Simulation summary

[HSEsol] IrMo (P4/mmm) (remark: without LO-TO splitting): highest phonon wavenumber at q = 0 (without LO–TO splitting) = 172 1/cm
[PBEsol] Au2LaSrP2 (P-3m1), [11-20] axis strained uniaxially by -2.4%: density of states N(E) averaged over approximately EF ± 0.2 eV = 0.368 states/eV per atom, energy difference ΔE with respect to the unstrained lattice = 5.719 meV atom⁻¹, applied uniaxial stress (σ > 0 for tension) = -3.441 GPa
[r2SCAN] CoGe2 (cobalt digermanide) (Fm-3m): density of states N(E) averaged over approximately EF ± 0.2 eV = 0.437 states/eV per atom, average vF = 6.250 10⁵ m/s, Drude plasma energy ħω_p averaged over directions = 5.718 eV, ρ × λ (directional average) = 10.09 10⁻¹⁶ Ω m², energy per atom referenced to the I4/mcm structure = -68.02 meV atom⁻¹
[HSE06+D3(BJ)] TiBrCl2 (P1): net magnetic moment μ = 0.25 μB/atom
[GFN1-xTB (tight binding)] 3R-tungsten disulfide (R3m), +6.75% shear, axes [11-20] and [0001] (remark: doubtful: it relaxed to a cell whose proportions differ from the given one's by over 8%; without LO-TO splitting): highest phonon wavenumber at q = 0 (without LO–TO splitting) = 445 1/cm [experimental value: unstrained WS2 (P63/mmc): highest zone-centre phonon 438.3 cm⁻¹ (powder, 300 K, infrared reflectance)]
[MS1] Ti2MoAl (P4/mmm): mean atomic volume = 16.1 A^3/atom
[r2SCAN] Ca6Se3TeS2 (C2/m) (remark: doubtful): effective mass of electrons = 0.41 m0
[CHGNet 0.3.0 (machine-learned potential)] RhHf2Mg (P4mm), P = 6 GPa: mean atomic volume = 18.3 A^3/atom
[PBEsol] Mg2Zn3Se4Te (Imm2) (remark: without LO-TO splitting): highest phonon wavenumber at q = 0 (without LO–TO splitting) = 328 1/cm
[HSE06] CaAsPN4 (Cc): computed minimum direct band gap = 4.810 eV
[PBEsol] ZrLuF6 (Fm-3m): compression modulus = 87 GPa
[HSE06] ZnCuNb (P-6m2), using the NbIrZn cell parameters: softest optical mode frequency at q = 0 (negative if unstable) = 73.65 1/cm
[PBEsol] SrCaMgPBi (Cmc21): effective mass of electrons = 0.29 m0
[LDA] AuNiS2 (R-3m): mean atomic volume = 16.3 A^3/atom
[PBEsol] Sr2YScPt4Zn2 (C222): mean atomic volume = 21.5 A^3/atom
[PBEsol] KRbCaZn2Se4 (Cm): effective mass of electrons = 0.21 m0